Computed values

With DFT-LDA, we obtain for UGa (Cmmm, No. 65) (input structure: Cmmm, No. 65) (remark: doubtful) a largest on-site spin moment of 0.806 Bohr magnetons.
With r2SCAN meta-GGA, we obtain for Rb4NiO4 (C2/m) a largest on-site spin moment of 0.964 Bohr magnetons.
With r2SCAN+rVV10, we obtain for Ta2WVTe8 (P3m1, No. 156) a largest on-site spin moment of 1.275 Bohr magnetons.
In the lab, NiTiO3 (R-3) shows an ordered moment of 2.3 μB (for Ni, neutron diffraction). With mTASK, we obtain for NiTiO3 (R32, No. 155) (R32 ordered phase, 88% dissimilar pairs) (remark: not the ground state) a largest on-site spin moment of 1.706 Bohr magnetons.
In experiments on MnO (Fm-3m) at ambient pressure, the ordered moment is 5 μB (for Mn, neutron diffraction). Calculations on MnO (Cm, No. 8) (P = 8 GPa) with HSE06 hybrid DFT yield a largest on-site spin moment of 4.408 Bohr magnetons.
With r2SCAN0, we obtain for ZnCuMo2O8 (P-1, No. 2) (P = 16 GPa) a largest on-site spin moment of 0.773 Bohr magnetons.
Calculations on MnBeSe2 (P-4m2) (spins up-up-down) with r2SCAN meta-GGA yield a largest on-site spin moment of 4.259 Bohr magnetons and an energy relative to the solution from a ferromagnetic initial guess of -93.67 meV per Mn atom.
With r2SCAN+rVV10, we obtain for TiVO3 (R3c, No. 161) a largest on-site spin moment of 2.124 Bohr magnetons.
Experiment gives unstrained PbFe0.5Nb0.5O3 (alloy, rhombohedral perovskite, R3) an ordered moment of 2.55 μB (polycrystal, for Fe, 4.2 K, neutron diffraction). Calculations on Pb2FeNbO6 (Fm-3m, No. 225) (+2.4% uniaxial deformation along [110], cell otherwise fixed) with MVS (remark: not the ground state) yield a largest on-site spin moment of 4.159 Bohr magnetons.
With r2SCAN meta-GGA, we obtain for In2Ga2ZnCuO8 (Pm) (+1% uniaxial strain along [010]) a largest on-site spin moment of 0.680 Bohr magnetons, an elastic strain energy of 0.309 meV atom⁻¹ and an axial stress under uniaxial loading (tensile positive) of 0.981 GPa.
Calculations on Ca2NiN2 (I4/mmm, No. 139) (+3.6% shear, axes [001] and [110]) with DFT (PBEsol) (remark: doubtful: it relaxed to a cell whose proportions differ from the given one's by over 8%) yield a largest on-site spin moment of 0.912 Bohr magnetons, an elastic strain energy of 2.215 meV atom⁻¹ and a shear stress τ of 1.326 GPa.
Experiment gives unstrained MnCO3 (calcite, R-3c) an ordered moment of 5 μB (for Mn). With mBJ, we obtain for rhodochrosite (MnCO3) (+1% [0001] uniaxial strain) a largest on-site spin moment of 4.601 Bohr magnetons.
Calculations on CsRb2RhO4 (I-4m2, No. 119) with HSE06 hybrid DFT yield a largest on-site spin moment of 0.923 Bohr magnetons.
Calculations on VF3Cl (Pm-3m, No. 221) with r2SCAN meta-GGA yield a largest on-site spin moment of 1.794 Bohr magnetons.
When Co3P2O8 (P21/c) is measured, the ordered moment is 3.77 μB (single crystal, for Co, 4.2 K, single-crystal neutron diffraction). Calculations on Co3P2O8 (P-1, No. 2) with HSE06 hybrid DFT (remark: doubtful: the cell isn't fully relaxed) yield a largest on-site spin moment of 2.692 Bohr magnetons.
With vdW-DF-cx, we obtain for BaFeIrO6 (P312, No. 149) (P = 1.5 GPa) (remark: doubtful) a largest on-site spin moment of 1.613 Bohr magnetons.
Calculations on MgVI4 (P2/m, No. 10) with DFT-LDA yield a largest on-site spin moment of 2.492 Bohr magnetons.
With HISS, we obtain for RuTaO4 (P2/c) a largest on-site spin moment of 0.760 Bohr magnetons.
Calculations on Ti2V2SSe7 (P3m1, No. 156) with HSE06+D3(BJ) yield a largest on-site spin moment of 1.306 Bohr magnetons.
With r2SCAN meta-GGA, we obtain for Sc2MnTiO6 (R3, No. 146) a largest on-site spin moment of 4.442 Bohr magnetons.
With HSE06+D3(BJ), we obtain for CeBr3 (Cmcm, No. 63) a largest on-site spin moment of 0.981 Bohr magnetons.
Calculations on Cs2FeF5 (P4/mmm, No. 123) with HSE06 hybrid DFT yield a largest on-site spin moment of 4.322 Bohr magnetons.
With PBEsol+SOC, we obtain for Ag2Cr3TaS8 (R-3m, No. 166) (parallel spins) a largest on-site spin moment of 2.804 Bohr magnetons and a largest orbital moment magnitude on any atom of 0.029 Bohr magnetons.
Experimentally, CrCl2 (distorted rutile, Pnnm) has an ordered moment of 3.86 μB (for Cr). Calculations on CrCl2 (Cmc2_1, No. 36) with HSE06+D3 (remark: not the ground state; doubtful: two programs disagree under rVV10) yield a largest on-site spin moment of 3.735 Bohr magnetons.